Computed values

[B1WC] monoclinic In3AlAs3Sb (Pm): computed minimum vertical band gap = 0.284 eV
[r2SCAN] SrGa4S7 (C2/c): E_form = -1.12 eV atom⁻¹
[HSE06] tetragonal Cd2PtAg (P4/mmm), on the lattice of Mg2PtAg (remark: doubtful): average Fermi velocity = 9.658 10⁵ m/s
[r2SCAN] cubic Cu4ZnSn (F-43m): E_form = 0.03 eV atom⁻¹
[optPBE-vdW] Ta2VCrCo2 (C2/m): near-Fermi-level density of states (DOS, window half-width ≈ 0.2 eV) = 1.447 states/eV per atom
[r2SCAN] orthorhombic SrAgGa2Sn (Imm2): E_form = -0.39 eV atom⁻¹
[PBEsol] rhombohedral Na2TlInF6 (R3): static k value = 8.2
[r2SCAN] rhombohedral CaGa4P4S (R3m): volume per atom = 22.0 Å³ per atom
[PBEsol] tetragonal Ca2AgAl7 (P-4m2), on the lattice of La2AgAl7: near-Fermi-level density of states (DOS, window half-width ≈ 0.2 eV) = 0.257 states/eV per atom
[PBEsol] tetragonal ordered Hg0.25Mg0.75S (P-4m2): hole eff. mass (directional harmonic avg.) = 0.628 m0, polycrystalline shear modulus in the Voigt-Reuss-Hill approximation = 17.31 GPa, E_Hill = 47.28 GPa, elastic modulus C11 = 89.33 GPa, elastic modulus C12 = 37.40 GPa
[PBEsol] tetragonal Ca4PbTe5 (I4/mmm), at 2 GPa (remark: doubtful): static k value = 21.4
[LDA] rhombohedral Sc3S2 (R-3m), +1.2% uniaxial strain along [0001]: near-Fermi-level density of states (DOS, window half-width ≈ 0.2 eV) = 0.959 states/eV per atom, energy difference ΔE with respect to the unstrained lattice = 0.925 meV per atom, σ (uniaxial, tension positive) = 1.431 GPa
[rev-vdW-DF2] trigonal TaHf2S2Se4 (P3m1) (remark: doubtful: it includes the strain energy of another functional's geometry): E_form = -1.30 eV atom⁻¹
[LDA] cubic V2MoCr (Fm-3m), -0.75% uniaxial strain along [110]: computed band-gap energy = 0.00 eV
[vdW-DF2] Mg2GeO4 (Fd-3m), -3% uniaxial strain along [001] (remark: without LO-TO splitting): top zone-centre optical mode = 691 1/cm; vs lab value: unstrained Mg2GeO4 (Fd-3m): highest zone-centre phonon 777 cm⁻¹ (powder, Raman)
[r2SCAN+D3(BJ)-ATM] tetragonal YScV2O8 (I-4): minimum optical phonon frequency ω_min at the Γ point (imaginary modes negative) = 161.9 1/cm, mean high-frequency relative permittivity = 5.073, orientationally averaged refractive index in the long-wavelength limit = 2.252, birefringence (ne − no) = -0.126
[PET-OMat-S (machine-learned potential)] hexagonal Ti6Al2P (P-62m): polycrystalline shear modulus in the Voigt-Reuss-Hill approximation = 58.49 GPa, E_Hill = 151.0 GPa, elastic modulus C11 = 205.3 GPa, elastic modulus C12 = 64.72 GPa, elastic modulus C13 = 100.9 GPa, elastic modulus C33 = 142.0 GPa
[PBEsol] tetragonal TaBiO5 (P4/n): minimum optical phonon frequency ω_min at the Γ point (imaginary modes negative) = 29.30 1/cm
[LDA] hexagonal Ti3IrGa5 (P-62m): E_form = -0.55 eV atom⁻¹
[HSE06+D3(BJ)] tetragonal ordered HfTe0.75Se0.25 (I4mm) (remark: doubtful: it relaxed to a cell whose proportions differ from the given one's by over 8%): volume per atom = 21.3 Å³ per atom
[PBEsol] orthorhombic SrTiSi2O7 (Cmcm): computed band-gap energy = 3.80 eV
[PET-OMat-S (machine-learned potential)] orthorhombic Ga5PBi3Sb (Imm2): polycrystalline shear modulus in the Voigt-Reuss-Hill approximation = 23.62 GPa, E_Hill = 59.47 GPa, Poisson's ratio (Hill) = 0.259, longitudinal wave speed cL in a polycrystal = 3.416 km/s, shear sound speed (polycrystalline) = 1.949 km/s, θD from elastic constants = 207.2 K
[mBJ] wurtzite ZnSe (P63mc), +2% biaxial strain in the (11-20) plane: computed minimum vertical band gap = 2.604 eV; vs lab value: unstrained ZnSe (wurtzite, P63mc): band gap 2.79 eV (0 K)
[PBEsol] hexagonal HfMoNi6 (P-6m2): volume per atom = 11.9 Å³ per atom
[WC] tetragonal Ta2RhSi2 (P4/mbm): computed band-gap energy = 0.00 eV
[r2SCAN] M-type lutetium tantalate (C2/c), -1.5% uniaxial strain along [001]: minimum optical phonon frequency ω_min at the Γ point (imaginary modes negative) = 103.9 1/cm, mean high-frequency relative permittivity = 4.408, orientationally averaged refractive index in the long-wavelength limit = 2.099; vs lab value: unstrained LuTaO4 (M'-type fergusonite, P2/a, P2/c): electronic permittivity 4.18 (ceramic, 300 K, infrared reflectivity fit)
[r2SCAN+D3(BJ)-ATM] CaC2-III (C2/m): computed minimum vertical band gap = 3.087 eV
[MACE-MPA-0 (machine-learned potential)] monoclinic BAl3N2As2 (Cm) (remark: without LO-TO splitting): top zone-centre optical mode = 625 1/cm
[PET-OMat-S (machine-learned potential)] TaCdAg (P4/nmm): E_form = 0.10 eV atom⁻¹
[HSEsol+SOC] tetragonal CaCd2Ag2 (I4/mmm): computed band-gap energy = 0.00 eV
[PBEsol] monoclinic HfZr2TiO8 (Pm), at 1.5 GPa (remark: without LO-TO splitting): top zone-centre optical mode = 977 1/cm
[GFN1-xTB (tight binding)] diamond (carbon), +1.2% uniaxial strain along [111]: volume per atom = 5.6 Å³ per atom; vs lab value: unstrained C (Fd-3m): volume 5.67 Å³/atom (303 K, diffraction)